compound, space group, system, expt., method, mean atomic volume [Å3/atom]
MgPbS3Zn, No. 44, -, -, GGA-PBE, 21
Cu2O6SnW, No. 148, -, -, r²SCAN, 11
bcc Cu, -, -, Cu (Fm-3m): volume = 11.81 Å³/atom (diffraction), MEAM (force field), 12
Mo2ReS8W, No. 25, +0.75% uniaxial strain along [001], -, optB88-vdW, 18
Ba2FN, No. 164, -, -, CHGNet 0.3.0 (machine-learned potential), 24
S4SnTa, No. 10, -, -, rev-vdW-DF2, 22
CrF6Rb2, No. 225, +1% biaxial strain in the (001) plane, unstrained CrF6Rb2 (Fm-3m): volume = 17.20 Å³/atom (diffraction), GGA-PBEsol, 17
Ruddlesden-Popper Mn2O7Sr3, -, -, -, revPBE, 13
HfO4Si, No. 65, -, HfO4Si (I41/amd): volume = 10.73 Å³/atom (diffraction), PET-OMat-S (machine-learned potential), 10
C5GeSn6, No. 156, at 4 GPa, -, PBE+D3, 18
AlEr2Ge4Ni2, No. 64, -, -, GGA-PBE, 17
rock salt PSn, -, -, -, GGA-PBE, 22
BiRuO3, R3c, -1.5% uniaxial strain along [0001], -, GGA-PBEsol, 12
Al2In3P5, No. 160, +1.2% biaxial strain in the (0001) plane, -, GGA-PBE, 25
As3Mn2O10, No. 11, -, -, PBE+U, 14
O2Ti-B, -, +2.4% uniaxial strain along [001], unstrained O2Ti (P42/mnm): volume = 10.38 Å³/atom (diffraction), Buckingham (force field), 12